GGA-PBEsol run on ordered Sn0.375Si0.125Ge0.5 (Cm, No. 8), external pressure of 2 GPa finished: cell volume per atom = 25.9 Å^3/atom
r²SCAN run on RbLiWO4 (I-4, No. 82) finished: cell volume per atom = 18.6 Å^3/atom
GGA-PBEsol run on Co2Al2Ge (C2/m) finished: cell volume per atom = 13.2 Å^3/atom
PET-MAD-S 1.6 (machine-learned potential) run on potassium niobate (R-3, No. 148) finished: cell volume per atom = 15.2 Å^3/atom; vs experimental value: KNbO3 (P4mm): volume = 12.98 Å³/atom (diffraction)